| Crystal | Space group | Case | Method | Remark | Result | experimental value |
|---|---|---|---|---|---|---|
| Ti6TaVC4 | Cm | at 9 GPa | PBE | - | cell parameter a 10.32 Å; lattice parameter b 5.938 Å; c 5.947 Å; crystallographic density Dx 6.310 g/cc; mean distance to the closest neighbouring atom 2.058 Å; minimum first-shell distance around Ti 2.062 Å | - |
| TaSiCSn | P3m1 | external pressure of 10 GPa | WC | - | D(E) averaged from about 0.4 eV below to about 0.4 eV above EF 0.670 states/eV per atom | - |
| FeCo | Pm3̄m | in the TiCo lattice | PBE | - | Poisson's ratio (Hill) 0.226; polycrystalline longitudinal sound velocity 4.891 km s⁻¹; transverse sound velocity vt of the polycrystalline aggregate 2.910 km s⁻¹; Debye temperature from elastic constants 405.4 K | - |
| ordered Hf₀.₅Zr₀.₅O₂ | R3̄m | - | r²SCAN | - | crystallographic density Dx 8.540 g/cc; mean distance to the closest neighbouring atom 2.181 Å; cell parameter a 3.580 Å; c 35.08 Å; closest interatomic contact involving zirconium 2.197 Å | - |
| zinc-blende ZnSe | - | - | r²SCAN | - | theoretical lowest direct bandgap 1.868 eV | band gap = 2.7 eV (zincblende, 298 K) |
| Y₂Ti₂O₃S₃ | P4̄m2 | - | PBEsol | - | D(E) averaged from about 0.2 eV below to about 0.2 eV above EF 0.559 states/eV per atom; spin polarisation in the vicinity of the Fermi level -9.36 %; largest local magnetic moment (spin contribution) 0.203 μB | - |
| rock-salt SrTe | - | - | PBE0@PBE | - | theoretical lowest direct bandgap 4.035 eV | smallest direct gap = 3.6 eV (optical spectroscopy) |
| GeSe | - | sheet, uniaxially strained in-plane by +2%, normal to a shortest lattice vector | PBEsol | - | electron affinity 3.5 eV | - |
| Ti3CN2 | Immm | - | WC | - | D(E) averaged from about 0.2 eV below to about 0.2 eV above EF 0.360 states/eV per atom | - |
| BiScO₃ | Pm3̄m | - | LAK | - | theoretical lowest direct bandgap 1.494 eV | - |
| Cd₂ZnS₂Se | P3m1 | +3.6% uniaxial strain parallel to [112̄0] | PBE | - | lowest Γ-point phonon frequency excluding acoustic modes (imaginary reported as negative) 37.67 1/cm | - |
| ordered Ta₀.₅Nb₀.₅P | Imm2 | ε_biax = +2% in the (001) plane | rev-vdW-DF2 | without LO-TO splitting | maximum zone-center phonon frequency (no LO-TO splitting) 391 1/cm | - |
| GeSi₂ | I4̄m2 | +2% axial strain along [001] at fixed cross-section | PET-OMAD-S (machine-learned potential) | without LO-TO splitting | maximum zone-center phonon frequency (no LO-TO splitting) 463 1/cm | - |
| HfSSe | - | sheet | HSE06@PBE | - | theoretical bandgap 1.5 eV | - |
| Si5GeN8 | Pm | +3% biaxial strain in the (001) plane | PBE | - | hole effective mass mh* harmonically averaged over directions 1.068 m0; mean biaxial stress (tension positive) 11.93 GPa | - |
| YSb₃Te₆ | Cm | in the BiSb₃Te₆ lattice | PBE+D3(BJ) | - | mean distance to the closest neighbouring atom 3.023 Å; avg. NN distance at the Y site (6 neighbors) 3.063 Å | - |
| ordered AuIn₀.₅Al₁.₅ | Fmm2 | - | MACE-MPA-0 (machine-learned potential) | - | lowest Γ-point phonon frequency excluding acoustic modes (imaginary reported as negative) 19.86 1/cm | - |
| ordered In₀.₅Ga₀.₅N | R3̄m | in the InAlN₂ lattice | PBE | - | theoretical bandgap 0.7 eV | In0.5Ga0.5N (alloy, wurtzite, P63mc): band gap = 1.75 eV (film, 295 K, optical absorption) |
| mawbyite (H₂PbFe₂As₂O₁₀) | - | ε_biax = -1% in the (100) plane | PBE | - | longest As–X distance (X = first-shell neighbor) 1.771 Å; perpendicular strain ε⊥ along the (100) normal 0.710 % | - |
| ordered Hf₁.₅Zr₀.₅N | Amm2 | external pressure of 20 GPa | TPSS | - | average volume per atom 14 Å³/atom | - |
| Ga₂AlAs₂Sb | Imm2 | - | PBE | - | average volume per atom 26 Å³/atom | - |
| InAlAsSb | P3m1 | - | PBE+D3(BJ) | - | ΔHf -0.2 eV/atom | - |
| AlBNP | P6̄m2 | -1% uniaxial strain parallel to [112̄0] | HSE06@PBE | - | theoretical bandgap 0.4 eV | - |
| HgCd3S2Se2 | P3m1 | - | PBEsol | - | C44 13.16 GPa; Poisson's ratio (Hill) 0.371; polycrystalline longitudinal sound velocity 3.614 km s⁻¹; transverse sound velocity vt of the polycrystalline aggregate 1.637 km s⁻¹; Debye temperature from elastic constants 183.9 K | - |